DFT results

compound	space group	case	experiment	functional	computed max. energy gap near EF [eV]	computed HOMO-LUMO gap [eV]
silica	Pna2_1, no. 33	neutral missing O atom (v_O) (site 2 of 2), 24-atom host supercell	undoped SiO2 (amorphous, fused silica): band gap 8.9 eV	DFT-PBE	5.521	5.521
Cd1 Hg1 S1 Te1	Pmm2, no. 25	biaxially strained by +2% in the (001) plane (tetragonal {001})	-	HSE06+D3(BJ)	0.524	0.524
MgZn3O4	Cm	Sn substituting for Zn (site 2 of 3), 1 in 12	MgZn3O4 (alloy, P63mc): band gap 3.83 eV (film, optical absorption)	revPBE	0.679	0.427
aluminum phosphide	I-4m2, no. 119	at a (001) biaxial strain of -0.8%	unstrained AlP (zincblende, F-43m): band gap 2.45 eV (298 K, indirect)	B3LYP	2.947	2.947
K2SbNbO6	Pm	neutral O vacancy (site 5 of 5), 30-atom cell	-	HSE06@PBE	1.061	1.061
Li1 Na1 Nb1 O6 Ta1	R3, no. 146	neutral missing O atom (v_O) (3-fold site), 40-atom host supercell	-	DFT (LDA)	2.778	0.112
half-Heusler yttrium platinum antimonide	-	neutral Sb-on-Y antisite (Sb_Y), 24-atom host supercell	undoped YPtSb (F-43m): band gap 0.16 eV (high-temperature resistivity)	HSE06@PBE	0.494	0.494
diamond cubic Si	Fd-3m	Sb substituting for Si, 1 in 32	undoped Si (Fd-3m): band gap 1.11 eV (300 K)	DFT-PBE	0.477	0.000
Ga1 O6 Sr2 V1	Fm-3m, no. 225	-	-	HSEsol	2.702	2.702
Ba1 Ge1 O6 Sr1 Zr1	F-43m, no. 216	-	-	HSE06@PBE	5.999	5.999
ordered Si2.5Ge0.5N4	I-4, no. 82	In on the Si site (In_Si) (site 2 of 2), In doping level: 20%	-	DFT-r2SCAN	2.600	0.000
As1 S1 Se2 Tl3	Cm, no. 8	neutral missing Tl atom (v_Tl) (5-fold site), 28-atom host supercell	-	DFT (LDA)	0.854	0.000
HgTe	P3221	-	HgTe (F-43m): band gap 0 eV (a semimetal, at an unstated temperature)	mBJ	0.956	0.956
Mg1 N4 Si2 Zn1	Pc, no. 7	-	-	DFT-r2SCAN	4.054	4.054
potassium tetrachloropalladate(II)	P4/mmm, no. 123	neutral missing Cl atom (v_Cl), biaxially strained by +0.75% in the (001) plane, cell of 28 atoms	undoped K2PdCl4 (P4/mmm): optical gap 1.83 eV (single crystal, 8 K, optical absorption)	vdW-DF-cx	2.248	0.394
ordered Si0.5Ge0.5	Pm, no. 6	neutral O interstitial (O_i), 32-atom host supercell	Si0.5Ge0.5 (alloy, amorphous): optical gap 1.43 eV (film, hydrogenated a-Si,Ge:H, about 50 at.% Ge, magnetron sputtered, Tauc plot)	DFT-HSE06	0.950	0.950
ordered Sn0.5Si0.5O2	Cmmm, no. 65	neutral Si-on-Sn antisite (Si_Sn), -1.5% biaxial strain in the (010) plane ({110} in the parent tetragonal cell), 24-atom supercell	-	HSE06@PBE	4.343	4.343
1T-hafnium disulfide	-	P on the S site (P_S), substituted fraction x = 1/18	undoped HfS2 (CdI2-type layered hexagonal, P-3m1): band gap 2.01 eV (single crystal, 300 K, optical absorption)	DFT (LDA)	0.571	0.000
rhodium trifluoride	R-3c, no. 167	-	-	HSE06@PBE	2.619	2.619
ordered Sb2Se0.5Te2.5	Cm, no. 8	Si on the Sb site (Si_Sb) (site 3 of 4), Si doping level: 25%	-	DFT (LDA)	0.369	0.000
silver copper sulfide	Pnma, no. 62	-	AgCuS (room-temperature orthorhombic (beta), Cmc21): band gap 0.9 eV (optical diffuse reflectance)	LAK	0.809	0.809
ordered Ge0.75Si0.25O2	C2, no. 5	neutral missing Ge atom (v_Ge) (site 2 of 2), 24-atom host supercell	-	DFT-PBE	2.640	2.640
HfZrGe2O8	I-4	-	-	DFT-PBE	4.105	4.105
ordered Ga0.2Al0.8P	Cm, no. 8	-	-	revPBE	1.653	1.653